First-principles data

Crystal & Functional & Result & observed \\
\hline
monoclinic GeP & revPBE+D3 & average volume per atom 18.9 A^3/atom & volume = 20.75 Å³/atom (90 K, diffraction) \\
cubic Laves phase Rh$_2$Gd & PBE0 & site-resolved spin magnetic moment of Gd 7.10 Bohr magnetons & - \\